Benchmark for Ca2NH (Fd-3m)

Volume. Experiment gives 16.28 Å³/atom (293 K, diffraction). Calculations give 15.91 Å³/atom with r2SCAN meta-GGA, 15.98 Å³/atom with HSE06 hybrid DFT, 16.12 Å³/atom with DFT (PBE), 16.15 Å³/atom with PET-OMat-S (machine-learned potential), 15.6 Å³/atom with vdW-DF3-opt2, 15.6 Å³/atom with r2SCAN+D3(BJ), 15.52 Å³/atom with DFT (PBEsol), 15.54 Å³/atom with PET-OMAD-S (machine-learned potential) and 15.84 Å³/atom with MS2.

Lattice constant a. Experiment gives 10.13 Å (rocksalt-based). Calculations give 10.06 Å with r2SCAN meta-GGA and 10.07 Å with HSE06 hybrid DFT.